Computed values

DFT-r2SCAN run on ZnTi6Sb in Pm-3 finished: volume = 17.0 Å³ per atom
DFT-r2SCAN run on Al2SiTe in I-42d finished: volume = 26.4 Å³ per atom
DFT-r2SCAN run on ScRuSn in P-62m finished: volume = 18.5 Å³ per atom
DFT-HSE06 run on 10H-ZnS finished: volume = 20.0 Å³ per atom [experiment: volume 19.76 Å³/atom (10-layer polytype, diffraction)]
r2SCANh run on Ti7Zn8SiN16 in P1 finished: volume = 11.7 Å³ per atom
DFT-HSE06 run on MgNb2O4 in Pbcm finished: volume = 11.2 Å³ per atom
r2SCAN+rVV10 run on Mg6Ge2Si in Immm finished: volume = 21.2 Å³ per atom
DFT-PBEsol run on schiavinatoite (NbBO4) finished: volume = 8.8 Å³ per atom [experiment: volume 8.81 Å³/atom (diffraction)]
r2SCAN+U run on Co16HgCa3O32 in P1 finished: volume = 11.5 Å³ per atom
DFT-PBEsol run on Hg15MgCu32O64 in I-4 finished: volume = 10.9 Å³ per atom
DFT-PBEsol run on Ta16NiBa7O48 in Cm finished: volume = 15.2 Å³ per atom
DFT-r2SCAN run on Cu2HfSi2 in I4/mmm finished: volume = 14.0 Å³ per atom
DFT-r2SCAN run on Ti9C4O2 in P-3c1 finished: volume = 11.6 Å³ per atom
r2SCANh run on Ti7Mg16GeO32 in C2 finished: volume = 10.6 Å³ per atom
r2SCAN+U run on V3NaO8 in P21/m finished: volume = 12.4 Å³ per atom
DFT-r2SCAN run on Co4Fe3Ge2 in P-3m1 finished: volume = 11.5 Å³ per atom
DFT-HSE06 run on Be2MgSe3 in Cc finished: volume = 19.8 Å³ per atom
r2SCAN+rVV10 run on VHf2Te2 in I4/mmm finished: volume = 23.5 Å³ per atom
DFT-r2SCAN run on Cu2SiO3 in P212121 finished: volume = 10.8 Å³ per atom
DFT-r2SCAN run on AlFe3Mn4 in Fmmm finished: volume = 12.6 Å³ per atom
DFT-PBEsol run on Ga17Nb36C18As in P-6m2 finished: volume = 14.2 Å³ per atom
r2SCAN+rVV10 run on ordered GeTe0.5Se0.5 in Pm finished: volume = 25.5 Å³ per atom
r2SCAN+rVV10 run on Mo2Er2C3 in C2/m finished: volume = 14.3 Å³ per atom [experiment: volume 14.35 Å³/atom (diffraction)]
DFT-r2SCAN run on 3R-Co7Gd2 finished: volume = 14.5 Å³ per atom [experiment: volume 14.70 Å³/atom (diffraction)]